According to GGA-PBEsol, FePd₃ (space group I4/mmm) has a net moment of 1.00 μB/atom. Measurements on FePd3 (Cu3Au type, Pm-3m) find a saturation moment per atom of 1.06 μB (300 K).

At the LDA level, Hf₃Te₂ (space group I4/mmm) (+1.5% [100] uniaxial strain) shows a density of states within about 0.2 eV of the Fermi level of 0.518 states/eV per atom, an energy relative to the unstrained cell of 1.443 meV/atom and a uniaxial stress, positive in tension of 1.445 GPa.

At the vdW-DF-C09 level, LuAlO₃ (LuAP) (space group P2₁/m) shows a calculated band gap of 4.14 eV.

At the HSE level, fluorite-type platinum dialuminide (space group Fm3̄m) (uniaxial [001] strain of -3.6%, laterally clamped) shows a lowest optical phonon at the zone centre (negative if imaginary) of 253.0 cm⁻¹.

According to r²SCAN, Sb₂O₃ (antimony trioxide) (space group P4̄2₁c) has a mean electronic relative permittivity of 4.416, a long-wavelength refractive index (mean over directions) of 2.102 and a birefringence (extraordinary less ordinary index) of 0.164. As measured, Sb2O3 (valentinite) has a refractive index of 2.35 (at 589 nm, orthorhombic). As measured, Sb2O3 (valentinite, Pccn) has a size of the birefringence of 0.17 (single crystal).

According to OFR2, ZrSi₂O₆ (space group P3̄1m) has a volume of 9.5 Å³/atom.

According to r²SCAN, Ti₂CoN (space group Cmcm) has a density of 6.147 g/cm³, a mean distance to the nearest neighbour of 2.155 Å, a lattice constant a of 2.904 Å, a lattice constant b of 14.88 Å, a lattice constant c of 4.216 Å and a mean distance from Co to its 2 nearest neighbours of 2.435 Å.

At the HLE16 level, HfO₂ (hafnium oxide) (space group Pca2₁) (uniaxial [010] strain of -3%, laterally clamped) shows a calculated smallest direct gap of 4.586 eV. Measurements on unstrained HfO2 (phase not stated) find a smallest direct gap of 5.9 eV.

At the HSE level, Sc2Zr3N4 (space group P-3m1) (remark: doubtful: it includes the strain energy of another functional's geometry) shows an energy of formation of -1.77 eV/atom.

According to PET-MAD-S 1.6 (machine-learned potential), Au2Al3 (space group P-3m1) has a lowest optical phonon at the zone centre (negative if imaginary) of 45.28 cm⁻¹.

At the r²SCAN level, RbMgP₃O₆ (space group R3) shows an energy of formation of -2.07 eV/atom.

At the GGA-PBEsol level, Au₂HgGeTe₄ (space group I4̄2m) (+1% [100] uniaxial strain) shows a lowest optical phonon at the zone centre (negative if imaginary) of 18.55 cm⁻¹.

According to GGA-PBEsol, Mg2NaAlTe4 (space group I-42m) has a mean electron mass of 0.18 m_e.

According to r²SCAN, ordered Ga₀.₂₅Sc₀.₂₅In₀.₅N (space group C2/m) has a volume of 11.5 Å³/atom.

At the r²SCAN level, orthorhombic TiPd martensite shows a lowest optical phonon at the zone centre (negative if imaginary) of 78.43 cm⁻¹.

At the GGA-PBEsol level, CaAlAs (space group I4/mmm) (remark: without LO-TO splitting) shows a top optical phonon of 268 cm-1.

At the Stillinger-Weber (force field) level, ordered Hg₀.₇₅Zn₀.₂₅S₀.₂₅Te₀.₇₅ (space group R3m) (+1.2% equibiaxial strain in (112̄0)) (remark: without LO-TO splitting) shows a top optical phonon of 376 cm-1.

At the rVV10 level, TiSeTe (space group P3̄m1) (constrained to the HfSeTe lattice) (remark: doubtful) shows a density of states within about 0.2 eV of the Fermi level of 0.610 states/eV per atom.

At the MACE-MPA-0 (machine-learned potential) level, Ta₂Ga₅Co (space group C222) shows a volume of 15.1 Å³/atom.

At the GGA-PBEsol level, FeGa2Si (space group P63/mmc) (remark: without LO-TO splitting) shows a top optical phonon of 375 cm-1.

According to GGA-PBEsol, Co₄Ti₃Al (space group Im3̄m) has a density of states within about 0.2 eV of the Fermi level of 0.867 states/eV per atom, a spin polarisation near the Fermi level of 24.49 %, a shear modulus (Hill average) of 73.67 GPa, a Young's modulus (Hill average) of 195.1 GPa, an elastic constant C11 of 260.7 GPa and an elastic constant C12 of 147.0 GPa.

According to r²SCAN, Ir₂In₂Al (space group C2/m) has a density of states within about 0.4 eV of the Fermi level of 0.312 states/eV per atom and a highest zone-centre vibration of the computed cell of 428.6 cm⁻¹.

At the GGA-PBEsol level, MgTe (magnesium telluride) (space group R3m) shows a static permittivity of 8.0. As measured, MgTe (β, wurtzite, P63mc) has a static permittivity of 6.1.

At the rSCAN level, Sc3AlN4 (space group Pm-3m) (+1.5% biaxial strain in the (001) plane) shows an energy relative to the unstrained cell of 6.113 meV/atom and a mean in-plane stress, positive in tension of 6.184 GPa.

At the TM level, ordered Mg₀.₈Cd₀.₂Te (space group I4̄m2) shows a calculated smallest direct gap of 2.281 eV.

According to r²SCAN, ScGaN2 (space group Amm2) has a calculated smallest direct gap of 1.260 eV.

According to r2SCAN+D3(BJ)-ATM, ordered NaBeAs₀.₇₅P₀.₂₅ (space group I4mm) has an energy of formation of -0.53 eV/atom.

At the HSE level, Cr₃MnAl₂ (space group P4mm) shows a density of states within about 0.2 eV of the Fermi level of 0.438 states/eV per atom.

At the vdW-DF-C09 level, L12 Pt₃Sn (space group Pm3̄m) (+1% equibiaxial strain in (111)) shows a volume of 16.5 Å³/atom. Experimentally, unstrained Pt3Sn (Pm-3m) has a volume of 16.00 Å³/atom (diffraction).

According to HSE, Ni2PdIn (space group P4/mmm) (remark: doubtful: it relaxed to a cell whose proportions differ from the given one's by over 8%) has a volume of 14.7 Å³/atom.

According to MACE-MPA-0 (machine-learned potential), Pb₃CGe₂ (space group I4̄m2) has a shear modulus (Hill average) of 16.95 GPa, a Young's modulus (Hill average) of 45.29 GPa, an elastic constant C11 of 77.13 GPa, an elastic constant C12 of 27.21 GPa, an elastic constant C13 of 38.21 GPa and an elastic constant C33 of 54.70 GPa.

At the r²SCAN level, GaAlNSb (space group Pmn2₁) (remark: doubtful: it relaxed to a cell whose proportions differ from the given one's by over 8%) shows a density of states within about 0.2 eV of the Fermi level of 0.265 states/eV per atom.